| Formula | Space group | System | experimental value | Method | Remark | Result |
|---|---|---|---|---|---|---|
| cadmium zinc selenide Cd₂ZnSe₃ | P3m1 | - | Cd2ZnSe3 (alloy, P63mc): thermal conductivity 2.449 W/(m K) (295 K, photopyroelectric diffusivity and effusivity) | PET-MAD-S 1.6 (machine-learned potential) | - | mean lattice thermal conductivity at 300 K 5.139 W/(m K); lattice thermal conductivity across the c axis at 300 K 5.218 W/(m K); lattice thermal conductivity along the c axis at 300 K 4.981 W/(m K); mean lattice thermal conductivity at 300 K with a single isotope of each element 5.240 W/(m K) |
| beta-cristobalite silica | I4̄2d | -2% uniaxial strain along [110] | unstrained SiO2 (P3221): thermal conductivity 10.4 W/(m K) (along c, 300 K, TPRC recommended value from measurements); unstrained SiO2 (amorphous, fused silica): thermal conductivity 1.4 W/(m K) (bulk) | PBEsol | doubtful: two programs disagree under PBEsol | mean lattice thermal conductivity at 300 K 10.63 W/(m K); lattice thermal conductivity along the c axis at 300 K 10.14 W/(m K); mean lattice thermal conductivity at 300 K with a single isotope of each element 10.64 W/(m K) |
| zinc-blende InSb | F-43m | - | thermal conductivity 0.17 W/(cm K) (cubic, 300 K) | PET-MAD-S 1.6+D3(BJ) (machine-learned potential) | - | mean lattice thermal conductivity at 300 K 16.89 W/(m K); mean lattice thermal conductivity at 300 K with a single isotope of each element 17.00 W/(m K) |
| zinc-blende boron phosphide | - | +4.5% shear strain between [001] and [110] | unstrained BP (F-43m): thermal conductivity 490 W/(m K) | PET-OMat-S (machine-learned potential) | - | mean lattice thermal conductivity at 300 K 407.9 W/(m K); mean lattice thermal conductivity at 300 K with a single isotope of each element 458.0 W/(m K) |
| ordered SiSe₁.₅S₀.₅ | C2 | - | - | r2SCAN | - | mean lattice thermal conductivity at 300 K 7.466 W/(m K); mean lattice thermal conductivity at 300 K with a single isotope of each element 7.789 W/(m K) |
| rubidium beryllium antimonide RbBeSb | P6̄m2 | - | - | r2SCAN | doubtful: two programs disagree under PBEsol | mean lattice thermal conductivity at 300 K 7.488 W/(m K); lattice thermal conductivity across the c axis at 300 K 10.01 W/(m K); mean lattice thermal conductivity at 300 K with a single isotope of each element 7.601 W/(m K) |
| MgCdZn3Se5 | R3m | - | - | r2SCAN | doubtful | mean lattice thermal conductivity at 300 K 6.513 W/(m K); lattice thermal conductivity along the c axis at 300 K 3.847 W/(m K) |
| strontium lanthanum oxide SrLa₂O₄ | Fd3̄m | - | - | r2SCAN | doubtful | mean lattice thermal conductivity at 300 K 7.677 W/(m K); mean lattice thermal conductivity at 300 K with a single isotope of each element 7.684 W/(m K) |
| InAlBSb3 | Pmn21 | - | - | r2SCAN | doubtful | mean lattice thermal conductivity at 300 K 12.60 W/(m K); mean lattice thermal conductivity at 300 K with a single isotope of each element 12.77 W/(m K) |
| α-silver gallium oxide | - | - | - | r2SCAN | - | mean lattice thermal conductivity at 300 K 23.77 W/(m K); lattice thermal conductivity across the c axis at 300 K 20.39 W/(m K); lattice thermal conductivity along the c axis at 300 K 30.53 W/(m K); mean lattice thermal conductivity at 300 K with a single isotope of each element 24.10 W/(m K) |
| 2H-CuGaO₂ | P6₃/mmc | - | - | PET-MAD-S 1.6 (machine-learned potential) | - | mean lattice thermal conductivity at 300 K 23.75 W/(m K); lattice thermal conductivity across the c axis at 300 K 20.00 W/(m K); lattice thermal conductivity along the c axis at 300 K 31.24 W/(m K); mean lattice thermal conductivity at 300 K with a single isotope of each element 24.16 W/(m K) |
| silver mercury gallium selenide AgHg₂GaSe₄ | I4̄2m | - | - | PBEsol | doubtful | mean lattice thermal conductivity at 300 K 0.656 W/(m K); lattice thermal conductivity across the c axis at 300 K 0.700 W/(m K); lattice thermal conductivity along the c axis at 300 K 0.569 W/(m K); mean lattice thermal conductivity at 300 K with a single isotope of each element 0.658 W/(m K) |